First-principles data

Formula	Space group	System	Functional	Remark	Result	measured
trigonal caesium hexafluorotitanate	P-3m1	-	WC	-	atomic volume 18.0 A^3/atom	volume 18.59 Å³/atom (295 K, diffraction)
NiAs-type molybdenum mononitride	P6_3/mmc	7.5 GPa	r2SCAN+rVV10	-	atomic volume 9.7 A^3/atom	MoN (P63mc) at ambient pressure: volume 10.01 Å³/atom (diffraction)
trigonal NiSc5N6	P-3m1	-	DFT-PBEsol	doubtful	electronic DOS in a window of about ±0.4 eV centered on the Fermi energy 0.266 states/eV per atom; spin polarisation near the Fermi level 68.50 %	-
wurtzite MgO	P63mc	+2% biaxial strain in the (10-10) plane	r2SCAN+D3(BJ)	-	strain-induced change in total energy 3.969 meV per atom; ⟨σ∥⟩ (tension positive) 3.084 GPa	-
hexagonal TiSiC2	P6_3mc	-	SevenNet-l3i5 (machine-learned potential)	-	C44 41.27 GPa; isotropic Poisson ratio (VRH) 0.348; longitudinal sound velocity vl (polycrystalline) 8.298 km s⁻¹; speed of sound (shear waves, polycrystal) 4.011 km s⁻¹; Debye temperature ΘD from the average sound velocity 588.1 K	-
hexagonal Li5Hg	P-6m2	-	PET-OMAD-S (machine-learned potential)	-	Voigt–Reuss–Hill shear modulus 5.50 GPa; Young's modulus (Voigt–Reuss–Hill average) 15.00 GPa; C11 25.62 GPa; C12 19.72 GPa; C13 10.03 GPa; C33 33.99 GPa	-
tetragonal Ru2NbTa	P4/mmm	biaxial ε∥ = +1.6%, (001) plane	TPSS	-	electronic DOS in a window of about ±0.2 eV centered on the Fermi energy 0.900 states/eV per atom; mean Fermi velocity ⟨vF⟩ 3.693 10⁵ m/s	-
FeB-type MnB	Pnma	at 4.5 GPa	DFT (LDA)	-	total magnetic moment per atom 0.76 μ_B/atom	MnB (Pnma) at ambient pressure: saturation moment per atom 0.96 μB
rhombohedral Y2La4O9	R3	+1% biaxial (0001) strain at constant perpendicular cell length	DFT-PBEsol	-	mean nearest-neighbor separation 2.336 angstrom; smallest first-neighbour distance of yttrium 2.219 angstrom; longest Y–neighbour distance in the first coordination sphere 2.240 angstrom	-
hexagonal NiBNP	P-6m2	-	DFT (LDA)	-	electronic DOS in a window of about ±0.2 eV centered on the Fermi energy 0.531 states/eV per atom	-
hexagonal tantalum monocarbide	P6_3/mmc	-	r2SCAN+D3(BJ)-ATM	-	electronic DOS in a window of about ±0.2 eV centered on the Fermi energy 0.412 states/eV per atom; Voigt–Reuss–Hill shear modulus 71.26 GPa; Young's modulus (Voigt–Reuss–Hill average) 196.6 GPa; E − E_rocksalt 171.6 meV per atom	TaC (Fm-3m): shear modulus 221 GPa, Young's modulus 560 GPa
LiInTe2	I4/mcm	-	DFT (r2SCAN)	-	atomic volume 29.9 A^3/atom	-